DFT results

AgIn3As2Te2 (P-4m2), temperature: 300 by Boltzmann equation in PET-MAD, on a structure that the potential relaxed and DFT didn't (remark: without scattering by electrons) → lattice thermal conductivity along the b axis at 300 K from the Boltzmann transport equation with a machine-learning potential 2.95 W/(m K), lattice thermal conductivity along the c axis at 300 K (BTE, MLIP) 1.97 W/(m K)
tetragonal Ba1 Cd4 Ge2 (P4₂/mnm) by isotropic Eliashberg theory in PBEsol → isotropic Eliashberg Tc 2.2 K
monoclinic Mo2 O12 P2 Sr1 (P2₁/c) by DFT-r2SCAN → κL along the highest-κ direction at 300 K (r2SCAN, BTE) 2.99 W/(m K)
orthorhombic Be1 Ca1 Se2 (Fdd2) by DFT-HSE06 → lattice thermal conductivity along the a axis at 300 K from the Boltzmann transport equation with HSE06 3.65 W/(m K), b-axis lattice thermal conductivity at 300 K (HSE06, phonon BTE) 2.83 W/(m K), component of the lattice thermal conductivity tensor along c at 300 K (DFT-HSE06, BTE) 2.43 W/(m K), phonon mean free path at 50% cumulative lattice thermal conductivity at 300 K (BTE, HSE06) 15.7 nm, HSE06-BTE average κ_lat at 300 K with no isotope scattering 3.03 W/(m K), fractional four-phonon scattering rate Γ4/Γ_tot of heat-carrying phonons at 300 K from the HSE06 Boltzmann transport equation (BTE) 9.5 %
Mg2HgSe3 (Cmc21) by DFT-HSE06 → calculated VBM–CBM gap 2.30 eV
monoclinic Hg2 Mg1 Te3 (Cc) by r2SCANh → calculated VBM–CBM gap 1.11 eV
monoclinic Cu1 Li1 Te3 Zr1 (C2/m) by B3LYP → calculated minimum direct energy gap 1.43 eV, calculated Eg^SOC 1.20 eV, ρ_calc 5.27 g/cc
rhombohedral ordered HgTe₀.₈Se₀.₂ (R3m) by r2SCAN+rVV10, with independent particles → optical constant k of the film at 365 nm 1.35, film RI at 365 nm 2.61
rhombohedral Mo1 O12 Y6 (R3̄) by r2SCAN+rVV10 → calculated VBM–CBM gap 2.60 eV
pyrite-type magnesium ditelluride by r2SCAN+rVV10 → bulk modulus K 44 GPa
monoclinic Ga3 N5 Ra3 (C2/c) by DFT-r2SCAN → modulus of elasticity in shear 28 GPa, E 76 GPa
MgCd3Se4 (P-43m) by DFT-HSE06 → calculated VBM–CBM gap 2.00 eV
orthorhombic Bi3 Hf1 Zr2 (Cmcm) by DFT-r2SCAN → ⟨ε2^inter⟩ (λ = 800–2500 nm) 26.6, spectrally averaged (700–1350 nm) volume-normalised absorption of a small nanosphere in water 4.0 μm² per μm³, spectrally averaged (400–700 nm) volume-normalised absorption of a small nanosphere in water 11.1 μm² per μm³
monoclinic Cr2 S4 Tc1 (C2/m) by time-dependent r2SCAN → TDDFT principal electron energy-loss peak position 23.4 eV
cubic Au1 In1 Zr1 (F4̄3m), (210) face by r2SCAN+rVV10 → surface energy per unit area 1.99 J/m²
MnP-type platinum monosilicide, no spin by DFT-r2SCAN → V/N 15.1 Å3/atom [expt.: PtSi (Pnma): volume = 14.95 Å³/atom (diffraction)]
orthorhombic Ge1 In1 Pd4 (Pmc2₁) by Meep, on r2SCAN → WGP extinction ratio at 248 nm 24.1 dB, wire-grid transmission for the passed polarisation at 248 nm 44 %
kesterite-type Ag₂ZnGeS₄ by G0W0 from r2SCAN → G₀W₀ valence-band complexity factor 1.2, minimum directional hole effective mass (G₀W₀) 0.68 m_0, one-shot GW effective mass of holes in the heaviest direction 1.14 m_0, assured Nv*K* for holes from single-shot GW 1.2, assured DOS mass md* for holes from G₀W₀ 1.06 m_0
wurtzite-stannite Cu₂MgSiS₄ by DD-r2SCANH with spin-orbit coupling → calculated VBM–CBM gap 3.48 eV [expt.: band gap = 3.2 eV (powder, UV/Vis/NIR diffuse reflectance)]
tetragonal Be1 Cd3 Te4 (I4̄2m), (102) face by DFT-r2SCAN → surface energy per unit area 0.29 J/m²
tetragonal Li2 Mn1 Se4 Sn1 (I4̄) by HSE06, on the structure from r2SCAN, of the electrons alone, at long wavelengths → birefringence 0.084, index of refraction (n) 2.257
cubic La2 O7 Pd2 (Fd3̄m) by r2SCAN+rVV10 → magnetic moment per atom 0.00 μB/atom
tetragonal Mo7 Tc1 (P4/mmm) by r2SCAN with the coupling to phonons → r2SCAN Sommerfeld coefficient 31.74 mJ/(mol K²)
trigonal N2 Pb3 Sr9 (P3̄m1), (101̄0) face by DFT-r2SCAN → electron work function 2.99 eV
KGdCuO3 (C2/m) by HSE06, on the structure from r2SCAN+U, of the electrons alone, at long wavelengths → index of refraction (n) 1.989, birefringence 0.365
tetragonal Bi2 Ni1 O6 (P4₂/mnm) by DFT-r2SCAN → V/N 12.6 Å3/atom
Zr4Os (I4/m) by DFT-r2SCAN → E_f -0.24 eV/atom
ilmenite-type lithium metaniobate (R3̄) by DFT-r2SCAN → V/N 11.1 Å3/atom [expt.: volume = 11.26 Å³/atom (diffraction)]
orthorhombic Ca1 Ni1 Sn3 (Cmmm), (131) face, no spin by DFT-r2SCAN → surface energy per unit area 0.77 J/m²
chalcopyrite AgAlSe2 (I-42d) by DFT-HSE06 → calculated VBM–CBM gap 2.34 eV [expt.: band gap = 2.55 eV]
Bi3W2AsO12 (P1) by DFT-r2SCAN → r2SCAN phonon thermal conductivity in the a direction at 300 K from Boltzmann transport theory 2.45 W/(m K), phonon thermal conductivity along b at 300 K from r²SCAN Boltzmann transport calculations 2.45 W/(m K), κL along c at 300 K (r2SCAN-BTE) 1.68 W/(m K), mean free path above which phonons carry half of the heat at 300 K (Boltzmann transport, r²SCAN) 12.2 nm, average lattice thermal conductivity κL at 300 K without isotope scattering (Boltzmann transport equation, r2SCAN) 2.16 W/(m K), four-phonon scattering rate of heat-carrying phonons normalized to their total rate at 300 K (Boltzmann equation, r2SCAN functional) 10.1 %
corundum-type Mg₄Nb₂O₉ by DFT-r2SCAN → mean O 1s core-level shift due to screening 1.79 eV